Simulation summary

With vdW-DF2, we obtain for WMoO6 (Amm2) (at 3 GPa) a calculated band gap of 1.19 eV.
With GGA-PBEsol, we obtain for tantalum niobium phosphide (Ta₂NbP₃) (P6̄2m) (at 4 GPa) a calculated band gap of 0.00 eV.
Calculations on TiTa intermetallic (Cmmm) (-1.6% uniaxial strain along [100]) with r2SCAN meta-GGA yield a calculated band gap of 0.00 eV.
Calculations on ordered W₀.₇₅Mo₀.₂₅S₂ (P6̄m2) (+1.5% biaxial strain in the (0001) plane) with PBE+D3(BJ) yield a calculated band gap of 0.65 eV. Experiment gives W0.75Mo0.25S2 (alloy, P63/mmc) an optical gap of 1.9 eV (1 layer, reflectance contrast at room temperature).
With HSEsol, we obtain for Pb2ZrTiO6 (P4mm) (-3% biaxial strain in the (100) plane, other dimensions held) a calculated band gap of 3.36 eV.
With PBE+D3(BJ), we obtain for ordered W₀.₅Mo₀.₅Se₂ (Pmmn) (-1% uniaxial strain along [010]) a calculated band gap of 0.75 eV. As measured, W0.5Mo0.5Se2 (monolayer, P63/mmc) has an optical gap of 1.63 eV (monolayer, 12 K, photoluminescence).
With r2SCAN+SOC, we obtain for wurtzite MgO a calculated band gap of 4.23 eV. Experimentally, MgO (Fm-3m) has a band gap of 7.77 eV (reflectance).
Calculations on ordered CdSe₀.₅S₀.₅ (F4̄3m) with HSE06@PBE yield a calculated band gap of 1.46 eV.
Calculations on strontium zirconium hafnium oxide (Sr₂ZrHfO₆) (I4/m) with HSE06@PBE yield a calculated band gap of 5.78 eV.
With DFT-LDA, we obtain for titanium tantalum carbide (TiTaC₂) (R3̄m) (+3% biaxial strain in the (0001) plane) a calculated band gap of 0.00 eV.
With r2SCAN meta-GGA, we obtain for VSi (Amm2) (+1% uniaxial strain along [001]) a calculated band gap of 0.00 eV.
With SCAN, we obtain for Pb3Sn2Se5 (C2/m) (on the lattice of Pb3Sn2S5) a calculated band gap of 0.00 eV.
With LAK, we obtain for calcium copper silicide (CaCu₂Si₂) (I4/mmm) a calculated band gap of 0.00 eV.
Calculations on ZrTi2MoN4 (R3m) (at 4.5 GPa) with SCAN yield a calculated band gap of 0.00 eV.
Calculations on ordered Mg₀.₇₅Zn₀.₂₅O (Pm3̄m) with GGA-PBE yield a calculated band gap of 2.12 eV.
With GGA-PBEsol, we obtain for WO3 (Pm-3m) a calculated band gap of 0.55 eV. As measured, WO3 (P21/c) has a band gap of 2.6 eV.
With HSE06@PBE, we obtain for cadmium zinc gallium oxide (CdZnGa₄O₈) (F4̄3m) (at 5 GPa) a calculated band gap of 3.78 eV.
Calculations on tantalum chromium carbide (TaCrC₂) (P6̄m2) (at 5 GPa) with GGA-PBE yield a calculated band gap of 0.00 eV.
With HSE06@PBE, we obtain for 2H-ZnS (-3.6% biaxial strain in the (11-20) plane) a calculated band gap of 3.35 eV. In the lab, unstrained ZnS (2H, P63mc) shows a band gap of 3.89 eV.
Calculations on Mg₃SSe₂ (P3m1) (-1% uniaxial strain along [11-20]) with GW (G₀W₀@PBE) yield a calculated band gap of 3.85 eV.
With GW (G₀W₀@LDA), we obtain for indium gallium aluminum phosphide (InGaAlP₃) (P3m1) a calculated band gap of 1.63 eV.
With GGA-PBE, we obtain for platinum palladium titanium germanide (PtPdTi₂Ge₄) (Pm) a calculated band gap of 0.00 eV.
Calculations on a 2D form of SnSSe with GGA-PBEsol (remark: doubtful: the gap is so narrow that the bands may be crossed or inverted) yield a calculated band gap of 0.12 eV.
With GW (G₀W₀@PBE), we obtain for CaF2 (Pmc21) a calculated band gap of 10.02 eV. Measurements on CaF2 (Fm-3m) find a band gap of 12.0 eV.